DFT results

Zr2Ni3Si4 (space group Cmce), (111) surface, no spin; r2SCAN meta-GGA; surface energy per unit area 1.98 J/m²
tetragonal DyPaO$_{4}$ (space group P4$_{2}$/mmc); r2SCAN meta-GGA; incompressibility 215 GPa
CsTi9AlSn2Bi4 (space group P-6m2); r2SCAN+rVV10; ΔH$_{f}$ -0.34 eV/atom
orthorhombic La$_{2}$Pt (001) surface (space group Pnma); r2SCAN meta-GGA; work function φ 2.49 eV
hexagonal Mn$_{3}$Fe$_{3}$SiBP (space group P$\bar{6}$); r2SCAN meta-GGA; incompressibility 182 GPa
MgBeAlF7 (space group P21/c); a hybrid's calculation of manganese's light (HSE06 ΔSCF on r2SCAN+U's structure, scaled to measurement); luminescence energy of divalent manganese 2.42 eV
Ca2BeSb2 (space group I-42d), (110) surface; r2SCAN meta-GGA; surface energy per unit area 0.76 J/m²
triclinic Zn$_{12}$Sn$_{12}$BiAs$_{6}$P$_{17}$ (space group P1); r2SCANh; calculated E$_{g}$ (with SOC) 1.21 eV; density 4.99 g/cm3; formation energy with respect to competing phases 16 meV per atom
orthorhombic GaAlO$_{3}$ (space group Pna2$_{1}$); HSE06 hybrid DFT; net magnetic moment μ 0.00 μ_B/atom
tetragonal Mg$_{3}$BeGa$_{8}$Te$_{16}$ (111) surface (space group P$\bar{4}$); r2SCAN meta-GGA (remark: may be polar); surface energy per unit area 0.40 J/m²
orthorhombic YAl$_{3}$N$_{4}$ (space group Pmc2$_{1}$), Be substitutional on Al; the study of a defect (r2SCAN, against HSE06's band edges); dopant formation energy at mid-gap 1.65 eV
cubic Ba$_{3}$Ir$_{4}$Zn$_{4}$ (space group I$\bar{4}$3m); r2SCAN meta-GGA; ΔH$_{f}$ -0.34 eV/atom
tetragonal BaLaPd$_{4}$GeSi$_{3}$ (001) surface (space group P4/mmm); r2SCAN meta-GGA; surface energy per unit area 0.83 J/m²
monoclinic TiW$_{2}$O$_{6}$ (space group P2$_{1}$/c); HSE06 hybrid DFT; calculated band gap E$_{g}$ 0.87 eV
BiHf7Si7BO32 (space group Pmm2); HSE06 hybrid DFT; calculated band gap E$_{g}$ 1.66 eV
orthorhombic Ta$_{2}$FeCoSiSb (space group Pmn2$_{1}$); HSE06 hybrid DFT; calculated band gap E$_{g}$ 1.71 eV
hexagonal tricopper antimonide (Cu$_{3}$Sb) (space group P6$_{3}$/mmc); r2SCAN+rVV10; net magnetic moment μ 0.00 μ_B/atom
TmTe2 (space group Pnnm); r2SCAN meta-GGA; density 6.87 g/cm3; formation energy with respect to competing phases 51 meV per atom
monoclinic La$_{2}$NiHfO$_{6}$ (space group P2$_{1}$/c); r2SCAN meta-GGA; ΔH$_{f}$ -3.26 eV/atom
orthorhombic Cs$_{3}$LiAg$_{2}$TeS$_{2}$ (130) surface (space group Cmcm); HSE06, as a correction to r2SCAN+rVV10; IP (HSE06) 3.20 eV; depth of the HSE06 conduction band edge below the vacuum level at the most stable surface 1.28 eV
monoclinic Pb$_{2}$AcBr$_{2}$F$_{5}$ (space group C2/m); r2SCAN+rVV10; net magnetic moment μ 0.00 μ_B/atom
Ag3PSe4 (space group Pmn21); a fit to the RPA's screening (on r2SCAN's bands); inverse screening length 1.23 Å⁻¹
orthorhombic CoRh$_{2}$ (space group Immm); r2SCAN meta-GGA; largest atom-resolved magnetic moment 2.27 μB; net magnetization 1.14 T; abs((N_↑ − N_↓)/(N_↑ + N_↓)) at E$_{F}$ 15 %; E(lowest non-FM order) − E(FM) 19 meV per magnetic atom
Nb3O4(PO4)2F (space group P21/c); r2SCAN+rVV10; net magnetic moment μ 0.00 μ_B/atom